First-principles data

Formula; Space group; System; Functional; Remark; Result; expt.
orthorhombic GeSi₆C; Amm2; -; r²SCAN; -; "unit-cell parameter a 3.668 Å; cell parameter along the b axis 7.403 Å; lattice parameter c 10.43 Å"; -
trigonal V₆NiP; P3; -; r²SCAN; -; "unit-cell parameter a 6.545 Å; lattice parameter c 7.989 Å; D_calc 6.645 g/cc; mean nearest-neighbour (NN) spacing 2.353 Å; mean interatomic distance between nickel and its 12 nearest neighbouring atoms 2.606 Å"; -
Pd13Te3; Fd-3m; -; r²SCAN; -; unit-cell parameter a 12.79 Å; a = 12.668 Å (diffraction)
tetragonal nickel cobalt sulfide; I4₁/amd; antimony incorporated on the nickel sublattice, 1/4 substitution; r²SCAN; -; "unit-cell parameter a 6.692 Å; lattice parameter c 9.474 Å; average distance from the impurity site to the 4 nearest atoms 2.456 Å; relative change in volume per atom 5.688 %"; -
orthorhombic inverse perovskite Sr₃SiO; -; germanium incorporated on the silicon sublattice, 1/8 substitution; r²SCAN; -; "unit-cell parameter a 7.145 Å; cell parameter along the b axis 10.09 Å; lattice parameter c 7.123 Å; average distance from the impurity site to the 8 nearest atoms 3.377 Å; relative change in volume per atom 0.050 %"; -
tetragonal LaY₄Ag; P4/mmm; cadmium incorporated on the silver sublattice, 1/4 substitution; r²SCAN; -; "unit-cell parameter a 3.637 Å; lattice parameter c 14.12 Å; average distance from the impurity site to the 8 nearest atoms 3.189 Å; relative change in volume per atom 0.585 %"; -
tetragonal HfNb₄N₅; I4/m; carbon incorporated on the nitrogen sublattice (next to 2 Hf and 4 Nb), 1/20 substitution; r²SCAN; -; "unit-cell parameter a 7.091 Å; lattice parameter c 4.381 Å; average distance from the impurity site to the 6 nearest atoms 2.253 Å; relative change in volume per atom 0.177 %"; -
trigonal Ga₂AlSb₃; P31m; tin incorporated on the aluminum sublattice, 1/6 substitution; r²SCAN; -; "unit-cell parameter a 7.564 Å; lattice parameter c 7.163 Å; average distance from the impurity site to the 4 nearest atoms 2.846 Å; relative change in volume per atom 1.845 %"; -
hexagonal Hf₃V₂Ge₃; P6₃/mcm; molybdenum incorporated on the hafnium sublattice, 1/12 substitution; r²SCAN; -; "unit-cell parameter a 7.691 Å; lattice parameter c 5.175 Å; average distance from the impurity site to the 5 nearest atoms 2.644 Å; relative change in volume per atom -1.244 %"; -
cubic Fe₇InN₂; Fm3̄m; silicon incorporated on the indium sublattice, 1/4 substitution; r²SCAN; -; "unit-cell parameter a 7.654 Å; average distance from the impurity site to the 12 nearest atoms 2.636 Å; relative change in volume per atom -1.413 %"; -
infinite-layer CaCuO₂; -; cadmium incorporated on the copper sublattice, with 6.25% cadmium; r²SCAN; -; "unit-cell parameter a 3.861 Å; lattice parameter c 3.159 Å; average distance from the impurity site to the 4 nearest atoms 2.086 Å; relative change in volume per atom 1.319 %"; -
1T-palladium ditelluride; -; bromine incorporated on the tellurium sublattice, 1/18 substitution; r²SCAN; -; "unit-cell parameter a 4.060 Å; lattice parameter c 5.274 Å; average distance from the impurity site to the 3 nearest atoms 2.779 Å; relative change in volume per atom 0.602 %"; -
monoclinic Y₆Ge₂BiTe₃; C2/m; -; r²SCAN; -; "unit-cell parameter a 18.91 Å; cell parameter along the b axis 4.303 Å; lattice parameter c 8.717 Å"; -
Mg2CdHgSe4; I-42m; As substituting for Se, 1 in 16; r²SCAN; -; "unit-cell parameter a 6.030 Å; lattice parameter c 12.19 Å; average distance from the impurity site to the 4 nearest atoms 2.592 Å; relative change in volume per atom 0.019 %"; -
tetragonal HfPd₂In; P4/mmm; silver incorporated on the indium sublattice, 25% Ag-doped, at a (001) biaxial strain of +1.6% (ordered structure's axes); GGA-PBEsol; -; "unit-cell parameter a 3.401 Å; lattice parameter c 6.085 Å; average distance from the impurity site to the 14 nearest atoms 3.063 Å; relative change in volume per atom -2.027 %"; -
monoclinic Pt₃S₄Te₂; C2/m; -; GGA-PBEsol; -; "unit-cell parameter a 6.452 Å; cell parameter along the b axis 11.16 Å; lattice parameter c 5.117 Å; D_calc 8.743 g/cc; mean nearest-neighbour (NN) spacing 2.456 Å; lattice angle β of the conventional cell 93.54 °"; -
orthorhombic InGaB₂P₄; Amm2; -; r²SCAN; -; "unit-cell parameter a 3.538 Å; cell parameter along the b axis 7.101 Å; lattice parameter c 10.71 Å"; -
linzhiite (iron disilicide); -; vanadium incorporated on the silicon sublattice, 1/16 substitution; r²SCAN; -; "unit-cell parameter a 2.675 Å; lattice parameter c 5.168 Å; average distance from the impurity site to the 5 nearest atoms 2.418 Å; relative change in volume per atom 0.901 %"; -
cubic Ba₂ScSnO₆; Fm3̄m; bismuth incorporated on the tin sublattice, 1/4 substitution; r²SCAN; -; "unit-cell parameter a 8.335 Å; average distance from the impurity site to the 6 nearest atoms 2.080 Å; relative change in volume per atom 0.645 %"; -
Zr4Ti3N7; P-1; -; r²SCAN; -; "unit-cell parameter a 3.139 Å; cell parameter along the b axis 7.057 Å; lattice parameter c 7.698 Å"; -
hexagonal SrPtZn; P6₃/mmc; magnesium incorporated on the zinc sublattice, 1/8 substitution; r²SCAN; -; "unit-cell parameter a 4.378 Å; lattice parameter c 8.618 Å; average distance from the impurity site to the 3 nearest atoms 2.579 Å; relative change in volume per atom 0.997 %"; -
C14 HfMn2; P63/mmc; V substituting for Hf, 1 in 12; r²SCAN; doubtful; "unit-cell parameter a 4.901 Å; lattice parameter c 8.180 Å; average distance from the impurity site to the 16 nearest atoms 2.888 Å; relative change in volume per atom -0.358 %"; -
rhombohedral Cs₂InBiI₆; R3̄; -; r²SCAN; -; "unit-cell parameter a 9.081 Å; lattice parameter c 20.93 Å"; -
hexagonal Sc₁₀Ga₃As₃; P6̄2m; titanium incorporated on the scandium sublattice (next to 3 As, 3 Ga and 2 Sc), with 5% titanium; r²SCAN; -; "unit-cell parameter a 7.917 Å; lattice parameter c 5.858 Å; average distance from the impurity site to the 8 nearest atoms 2.818 Å; relative change in volume per atom -1.221 %"; -
Ag; Fm-3m; -; r²SCAN; -; unit-cell parameter a 12.31 Å; a = 4.08 Å
tetragonal Sr₂Au₄InSi₃; P4̄m2; platinum incorporated on the gold sublattice (site 1 of 3), with 25% platinum; r²SCAN; -; "unit-cell parameter a 4.394 Å; lattice parameter c 10.70 Å; average distance from the impurity site to the 4 nearest atoms 2.516 Å; relative change in volume per atom -1.810 %"; -
orthorhombic CaZn₂Al₂; Cmme; thallium incorporated on the aluminum sublattice (5-fold site), 1/12 substitution; r²SCAN; -; "unit-cell parameter a 5.914 Å; cell parameter along the b axis 5.928 Å; lattice parameter c 11.15 Å; average distance from the impurity site to the 5 nearest atoms 2.723 Å; relative change in volume per atom 1.709 %"; -
monoclinic barium orthosilicate; P2₁/m; -; HSE; -; "unit-cell parameter a 5.843 Å; cell parameter along the b axis 5.721 Å; lattice parameter c 7.789 Å"; -
Hf2V3Pt; R-3m; Zn substituting for Pt, 1 in 4; r²SCAN; -; "unit-cell parameter a 5.077 Å; lattice parameter c 13.09 Å; average distance from the impurity site to the 12 nearest atoms 2.803 Å; relative change in volume per atom -0.168 %"; -
fluorite-type radium fluoride; -; -; HSE; -; "unit-cell parameter a 6.400 Å; D_calc 6.689 g/cc; mean nearest-neighbour (NN) spacing 2.771 Å; shortest interatomic distance 2.771 Å"; a = 6.381 Å (fluorite type (C1)), density = 6.75 g/cm³ (C1)
TiCu3Al2; P63/mmc; -; r²SCAN; -; "unit-cell parameter a 4.103 Å; lattice parameter c 11.10 Å; D_calc 6.002 g/cc; mean nearest-neighbour (NN) spacing 2.491 Å; shortest interatomic distance 2.422 Å"; -
rhombohedral HgCrF₆; R3̄; zinc incorporated on the mercury sublattice, 1/4 substitution; r²SCAN; -; "unit-cell parameter a 5.075 Å; lattice parameter c 14.12 Å; average distance from the impurity site to the 6 nearest atoms 2.058 Å; relative change in volume per atom -2.934 %"; -